DFT results

[HSE06+BSE] ringwoodite (magnesium orthosilicate), +3% biaxial strain in the (110) plane, other dimensions held: refractive index at 589 nm with excitons = 1.761; vs observed: unstrained Mg2SiO4 (forsterite, Pnma): refractive index = 1.63 (at 589 nm, anisotropic crystal)
[DD-RSH-CAM] half-Heusler lithium zinc phosphide, -3% biaxial strain in the (111) plane, other dimensions held: computed band gap = 1.77 eV; vs observed: unstrained LiZnP (F-43m): band gap = 2.04 eV (optical measurement at room temperature)
[vdW-DF2] monoclinic In2TeS4 (C2/m, monoclinic): lowest optical phonon at the zone centre (negative if imaginary) = -72.04 cm⁻¹
[PET-OMat-S (machine-learned potential)] cubic aluminum (Fm-3m, cubic), -3.6% uniaxial strain along [111]: volume = 16.2 Å³ per atom; vs observed: unstrained Al (Fm-3m): volume = 16.41 Å³/atom (diffraction)
[DFT-PBEsol] monoclinic La2H2Te2SeS (Pm, monoclinic) (remark: doubtful): hole mass (harmonic mean over directions) = 0.731 m_e
[DFT-HSE06] hexagonal BaP (P-6m2, hexagonal): computed band gap = 1.18 eV
[HSE06+D3(BJ)] monoclinic ordered MoTe0.25S0.25Se1.5 (Cm, monoclinic): formation energy = -0.74 eV per atom
[DFT-r2SCAN] monoclinic BaAgAsSe3 (P21/m, monoclinic): volume = 26.1 Å³ per atom
[DFT-PBEsol] tetragonal Mg2NbCu3 (P4/mmm, tetragonal): lowest optical phonon at the zone centre (negative if imaginary) = 99.47 cm⁻¹
[LC-ωPBE] trigonal HfSn2O6 (P-31m, trigonal), +2.4% uniaxial strain along [0001] (remark: without LO-TO splitting): highest zone-center phonon = 751 cm⁻¹
[PET-OMat-S (machine-learned potential)] tetragonal Zr2FeHg (P4/mmm, tetragonal): formation energy = -0.17 eV per atom
[DFT-r2SCAN] orthorhombic Al3PSb2 (Imm2, orthorhombic): volume = 26.2 Å³ per atom
[DFT-HSE06] Lu2AlSn3O6 (C2/m): density of states within about 0.4 eV of the Fermi level = 0.107 states/eV per atom
[vdW-DF-cx] tetragonal Lu6CoRhNi4 (I4/mmm, tetragonal): density of states within about 0.4 eV of the Fermi level = 0.635 states/eV per atom, spin polarisation near the Fermi level = 0.45 %, largest spin moment on one atom = 0.567 μB
[DFT-PBEsol] AgErTe2 (R-3m) (remark: doubtful): density of states within about 0.2 eV of the Fermi level = 1.984 states/eV per atom
[HSE12s] tetragonal TiCu3In2 (P4/mmm, tetragonal): computed band gap = 0.00 eV
[DFT-r2SCAN] trigonal LaAl2Si2 (P-3m1, trigonal): volume = 21.8 Å³ per atom
[DFT-r2SCAN] Ba2GeO4 (Fddd), on the lattice of Ba2SiO4 (remark: without LO-TO splitting): highest zone-center phonon = 757 cm⁻¹
[PET-MAD-S 1.6 (machine-learned potential)] tetragonal FrAgCuPo2 (I-4m2, tetragonal) (remark: doubtful: it relaxed to a cell whose proportions differ from the given one's by over 8%): formation energy = -0.29 eV per atom
[PET-OMat-S (machine-learned potential)] tetragonal HfIr2Ga (I4/mmm, tetragonal): shear modulus (Hill average) = 80.04 GPa, Young's modulus (Hill average) = 213.4 GPa, elastic constant C11 = 272.7 GPa, elastic constant C12 = 192.8 GPa, elastic constant C13 = 170.8 GPa, elastic constant C33 = 304.3 GPa
[DD-RSH-CAM] AcHgO6I (P312), +2% biaxial strain in the (10-10) plane: computed band gap = 4.62 eV
[vdW-DF2] 1T-niobium ditelluride, +2.25% uniaxial strain along [11-20]: volume = 31.7 Å³ per atom; vs observed: unstrained NbTe2 (C2/m): volume = 26.20 Å³/atom (diffraction)
[DFT-HSE06] tetragonal B7NP6 (I-4m2, tetragonal), -3.6% uniaxial strain along [001]: computed smallest direct gap = 1.097 eV, energy relative to the unstrained cell = 15.88 meV/atom, uniaxial stress, positive in tension = -12.94 GPa
[CAM-B3LYP] trigonal ordered In0.5Al0.5P0.25As0.75 (P3m1, trigonal): computed smallest direct gap = 3.930 eV
[DFT (LDA)] triclinic Ga2Si4O11 (P-1, triclinic) (remark: doubtful: it includes the strain energy of another functional's geometry): formation energy = -2.81 eV per atom
[DFT-r2SCAN] cubic LiAgIn2 (Fm-3m, cubic) (remark: without LO-TO splitting): highest zone-center phonon = 250 cm⁻¹
[DFT-r2SCAN] rhombohedral Sc3N2 (R-3m, rhombohedral): formation energy = -1.74 eV per atom
[mBEEF] orthorhombic Hf3CO2 (Immm, orthorhombic), +2% biaxial strain in the (001) plane: density of states within about 0.2 eV of the Fermi level = 0.324 states/eV per atom
[DFT-r2SCAN] trigonal germanium nitride (P31c, trigonal), +3.6% biaxial strain in the (11-20) plane, other dimensions held: static dielectric constant = 9.7; vs observed: Ge3N4 (phase not stated): static permittivity = 6.5 (film)
[HLE16] FrK4Br5 (Immm), +3.6% uniaxial strain along [010], other dimensions held: mean electronic relative permittivity = 2.057, long-wavelength refractive index (mean over directions) = 1.434
[HSEsol] rhombohedral Sr2PtZn (R3m, rhombohedral): density of states within about 0.2 eV of the Fermi level = 0.507 states/eV per atom, mean Fermi velocity = 5.854 10⁵ m/s
[DFT-r2SCAN] tetragonal K2SCl4IBr (I4, tetragonal): computed band gap = 1.75 eV